formula  space group  system  method  volume [Å³ per atom]  lab value
PtPd3Mn4  I4/mmm  -2.4% uniaxial strain along [100]  HSE06  15.3  -
Zn2BaCs2Se3S  Cm  -  r2SCAN  32.9  -
InAg2BS4  I-4  +2% biaxial strain parallel to (001)  rMS-RPBEl  20.9  -
WVNbTi  F-43m  -0.75% biaxial strain parallel to (001)  vdW-DF3-opt2  15.6  -
zinc-blende GaAs  F-43m  +3% strain applied along the [001] axis  PBEsol  22.9  unstrained GaAs (F-43m): volume = 22.59 Å³/atom (diffraction)
Cs3Fr2HBr4  Cm  -  r2SCAN+D4  46.7  -
Sn4CdTe5  I4  -  vdW-DF  35.9  -
CdHgS2  R3m  -  HISS  25.2  -